Computed values

BN [F4̄3m], ε_biax = +3% in the (001) plane / PET-OMat-S+D3(BJ) (machine-learned potential) / total energy per atom referenced to zero strain 26.90 meV/atom / average in-plane stress (tensile positive) 23.82 GPa
CuAu-ordered Ga₂PAs [P4̄m2], ε_biax = +2.25% in the (001) plane / PBE+D3 / theoretical band gap 0.6 eV [expt.: unstrained Ga2PAs (alloy, F-43m): band gap 2.0 eV (300 K)]
rutile RuO₂, +2.25% uniaxial deformation along [110], cell otherwise fixed / r2SCAN meta-GGA / DOS within ~0.2 eV of E_F 0.514 states/eV per atom / orientationally averaged unscreened plasma frequency 3.398 eV / direction-averaged resistivity scaling figure of merit (ρ_0λ) 13.76 10⁻¹⁶ Ω m² / total energy per atom referenced to zero strain 8.337 meV/atom / σ (uniaxial, tension positive) 11.13 GPa [expt.: unstrained RuO2 (P42/mnm): plasma energy 5.22 eV (Drude term of Drude-Lorentz fit, bulk)]
TaSiB2 [R-3m] / r2SCAN meta-GGA / resistivity–mean free path product in the basal plane 7.980 10⁻¹⁶ Ω m² / ρ_0 × λ (∥ c) 6.440 10⁻¹⁶ Ω m²
TiAg₂Al [P4mm] / r2SCAN meta-GGA / E_f -0.1 eV per atom
Heusler ScCu₂Ga [Fm3̄m] / DFT (PBEsol) / mean atomic volume 14 Å3/atom [expt.: volume 14.59 Å³/atom (diffraction)]
A-type Y2O3 [P-3m1] / RPBE (remark: doubtful) / m_h* (harmonic average over directions) 0.901 mₑ
α-KHF2 [I4/mcm] / PET-OMAD-S (machine-learned potential) (remark: without LO-TO splitting) / highest optical phonon frequency at Γ 1630 cm^-1 [expt.: highest zone-centre phonon 1450 cm⁻¹ (infrared absorption between 90 and 293 K)]
TiMoGe [R3m] / RPBE / E_f 0.1 eV per atom
BaSr₃Te₄ [Pm3̄m] / DFT-LDA / mean atomic volume 36 Å3/atom
AlB2-type VB₂, +0.75% uniaxial deformation along [112̄0] / r2SCAN meta-GGA / mean atomic volume 8 Å3/atom [expt.: unstrained VB2 (P6/mmm): volume 7.82 Å³/atom (diffraction)]
Li [Im3̄m], (111) in-plane biaxial strain of -2.25%, no out-of-plane cell relaxation / r2SCAN meta-GGA / room-temperature resistivity 10 μΩ·cm [expt.: unstrained Li (Im-3m): resistivity 8.47 μΩ cm (273 K, printed as conductivity)]